Simulation summary

[rSCAN] LuAlO₃ (lutetium aluminum oxide) [R3c, no. 161], -0.8% biaxial strain in the (0001) plane: theoretical min. direct gap = 6.203 eV
[HSE06 hybrid DFT] SnSc₂Te₄ (tin scandium telluride) [R3̄m, no. 166], on the lattice of GeSc2Te4: theoretical min. direct gap = 1.179 eV
[GGA-PBE] ScAlO₃ (scandium aluminum oxide) [Cm, no. 8]: theoretical min. direct gap = 4.243 eV
[DFT-LDA] BaH₂ (barium hydride) [Fm3̄m, no. 225]: theoretical min. direct gap = 1.671 eV
[RPBE] GeZrO₃ [Pm3̄m, no. 221]: theoretical min. direct gap = 1.834 eV
[HSE06 hybrid DFT] PtSnS₂Se₂ [Pm, no. 6], at 4 GPa (remark: doubtful: the step to a band edge, which was taken from another method's bands, may not hold here): theoretical min. direct gap = 0.498 eV
[GGA-PBEsol] Tl₂ClBr [Amm2, no. 38]: theoretical min. direct gap = 1.918 eV
[GGA-PBEsol] cubic perovskite TiCaO₃, at 1.5 GPa: theoretical min. direct gap = 2.342 eV [observed: TiCaO3 (orthorhombic perovskite, Pnma) at ambient pressure: smallest direct gap = 3.5 eV (Gamma-Gamma, approximate)]
[HSE06@PBE] LaAlO₃ (lanthanum aluminum oxide) [Imma, no. 74]: theoretical min. direct gap = 5.526 eV [observed: LaAlO3 (perovskite, R-3c): band gap = 5.6 eV]
[r2SCAN meta-GGA] anti-CdCl2-type Cs₂O, at 1.5 GPa: theoretical min. direct gap = 2.446 eV [observed: Cs2O (R-3m) at ambient pressure: smallest direct gap = 2.2 eV (powder, 4.2 K, optical absorption)]
[PBE0@PBE] Al2AsN [Cm]: theoretical min. direct gap = 3.187 eV
[r2SCAN meta-GGA] Li2HfWO6 [R3], -4.5% uniaxial strain along [0001]: theoretical min. direct gap = 3.501 eV